crystal	space group	system	theory	result	experiment
Ge2Sn5Si	Cmm2, #35	+3% biaxial strain parallel to (001)	PBEsol	atomic volume 32.1 Å³ per atom	-
TiMoGeSi3	C2, #5	-	LDA	N(E) within ~0.2 eV of E_F 0.406 states/eV per atom	-
tetradymite-type Sb2SeTe2	-	-	HSE06+D3(BJ)	atomic volume 28.7 Å³ per atom	volume 30.32 Å³/atom (302 K, diffraction)
Pd2AuZn3	P4/mmm, #123	+0.5% biaxial strain parallel to (001)	vdW-DF3-opt1	N(E) within ~0.2 eV of E_F 0.288 states/eV per atom; E_strained − E_unstrained 0.306 meV/atom; mean biaxial stress (tension positive) 0.351 GPa	-